Calculated properties

compound  symmetry  system  method  result  expt.
Ga3AlO6  Cm  -1.5% biaxial strain in the (001) plane  PBEsol  energy relative to the unstrained cell 5.036 meV/atom; mean in-plane stress, positive in tension -4.851 GPa  -
ordered Ga₀.₇₅In₀.₂₅N  P3m1  -  HSE06  computed smallest direct gap 1.863 eV  Ga0.75In0.25N (alloy, wurtzite, P63mc): band gap = 2.71 eV (film, spectroscopic ellipsometry)
LiCsBr2  P4/mmm  -  PBE  energy of formation -1.49 eV per atom  -
W₂MoS₉  Cmmm  -  PET-OMAD-S (machine-learned potential)  shear modulus (Hill average) 34.82 GPa; Young's modulus (Hill average) 90.21 GPa  -